Simulation summary

MgZn<sub>3</sub>O<sub>4</sub> in Pmc2<sub>1</sub> (Pmc21 ordering, 33% unlike pairs) was studied in rigid-ion Morse (force field), where its V/N equals 11.7 Å3/atom.

Within PBE+D3(BJ), GaVS2Se2 in P-6m2 is found to have a V/N of 18.5 Å3/atom.

Cr<sub>4</sub>Co<sub>2</sub>B in Fd-3m was studied in PBE, where its V/N equals 10.8 Å3/atom.

Within PBE, Li<sub>3</sub>InN<sub>2</sub> in I4<sub>1</sub>/amd is found to have a V/N of 12.4 Å3/atom.

AgAl<sub>5</sub>Se<sub>8</sub> in F-43m was studied in PBE, where its V/N equals 22.5 Å3/atom.

CsKClI in R3m was studied in LDA, where its V/N equals 38.4 Å3/atom.

scandium orthotantalate in P-4m2 was studied in PET-OMat-S (machine-learned potential), where its V/N equals 10.8 Å3/atom.

CuGaCr4S8 in F-43m was studied in MACE-MPA-0 (machine-learned potential), where its V/N equals 17.8 Å3/atom.

Within PBE+D3(BJ), NbTi<sub>2</sub>MoS<sub>8</sub> in P-6m2 (+1.6% axial strain in the [11-20] direction) is found to have a V/N of 18.2 Å3/atom.

Within SevenNet-0 (machine-learned potential), TiTaO<sub>4</sub> in P-4m2 (4.5 GPa) is found to have a V/N of 10.1 Å3/atom.

PbSrGe2O6 in P4/mmm was studied in PBE+D3(BJ), where its V/N equals 11.7 Å3/atom.

Within SevenNet-0 (machine-learned potential), Pb<sub>2</sub>TiSnO<sub>6</sub> in Pmm2 (biaxial ε<sub>∥</sub> = +1.2%, (001) plane) is found to have a V/N of 13.9 Å3/atom.

B20 manganese silicide in P2<sub>1</sub>3 (biaxial ε<sub>∥</sub> = +3%, (111) plane) was studied in rSCAN (remark: doubtful), where its V/N equals 12.3 Å3/atom. In the lab, unstrained MnSi (P213) shows a volume of 11.82 Å³/atom (diffraction).

PbCdS<sub>2</sub> in P3m1 was studied in MACE-MPA-0 (machine-learned potential), where its V/N equals 30.8 Å3/atom.

Within LDA, GST-124 in I-4m2 is found to have a V/N of 30.5 Å3/atom.

ScP2S4I in P4/mmm (at 3 GPa) was studied in PET-MAD-S 1.6 (machine-learned potential), where its V/N equals 23.4 Å3/atom.

RbYOTe in Pmm2 (biaxial ε<sub>∥</sub> = -0.75%, (001) plane) was studied in PBE, where its V/N equals 34.4 Å3/atom.

SbAl3N4 in P-43m was studied in LDA, where its V/N equals 12.0 Å3/atom.

LiAgS in P4/nmm was studied in MACE-MPA-0 (machine-learned potential), where its V/N equals 16.5 Å3/atom.

Within rev-vdW-DF2, WReSeTe<sub>3</sub> in P3m1 is found to have a V/N of 24.4 Å3/atom.

Within r2SCAN, GeSSe in C2 is found to have a V/N of 21.3 Å3/atom.

Within BLYP, AuZn<sub>2</sub> in I4/mmm is found to have a V/N of 16.3 Å3/atom.

Cd2Au in I4/mcm was studied in PBE+D3(BJ), where its V/N equals 20.7 Å3/atom.

SrSbO<sub>3</sub> in Pm-3m was studied in PBE, where its V/N equals 15.1 Å3/atom.